Computed values

monoclinic Cu3(PO4)2·H2O [No. 15] was studied in r²SCAN, where its G equals 44.8 GPa, its Young's modulus (Y) equals 118 GPa, its Poisson's ratio equals 0.31, its ρ equals 4.07 g/cm3, its bulk modulus B equals 95.3 GPa and its universal anisotropy index (5G_V/G_R + K_V/K_R − 6) equals 1.1.
Experiment gives Fe2SiTi (full Heusler L2_1, Fm-3m) a band gap of 0.4 eV (film, 300 K, optical absorption). tetragonal Fe2SiTi [No. 123] was studied in r²SCAN, where its calculated bandgap energy equals 0.0 eV.
Within r2SCAN+rVV10, tetragonal CuK5O2Po [No. 123] is found to have a formation enthalpy of -1.2 eV/atom.
Within r²SCAN, Pa2AgAl3 [P63/mmc] is found to have a Pa 6d contribution to N(E_F) in states per eV per Pa atom of 0.54, a Pa 5f contribution to N(E_F) in states per eV per Pa atom of 1.40, an Ag 4d contribution to N(E_F) in states per eV per Ag atom of 0.090 and an Al 3p contribution to N(E_F) in states per eV per Al atom of 0.17.
tetragonal In2MgTe4 [No. 111] was studied in r2SCAN + spin-orbit coupling, where its valence-band split-off energy equals 0.74 eV, its energy separation of the spin-split valence bands equals 0.00 meV, its valence-band spin-splitting coefficient α equals 0.19 eV Å, its conduction band spin-splitting energy equals 0.00 meV and its coefficient α of the linear-in-k spin splitting in the conduction band equals 0.27 eV Å.
Within r²SCAN, SrNi5Si3 [Cmcm] is found to have a shortest Ni–Si bond length of 2.23 Å and a shortest Sr–Si bond length of 3.16 Å.
monoclinic Cs2H2SeTe [No. 6] was studied in r2SCAN+rVV10, where its density-of-states mass of conduction electrons equals 0.87 mₑ, its conduction-band effective DOS at 300 K equals 2.1e+19 per cm³, its energy offset of the second conduction band from the first equals 0.36 eV, its effective hole mass equals 1.3 mₑ, its m_dh* equals 1.8 mₑ and its effective density of states in the valence band at 300 K equals 5.9e+19 per cm³.
orthorhombic AsFrH2O4 [No. 43] was studied in HSE, where its calculated bandgap energy equals 5.8 eV.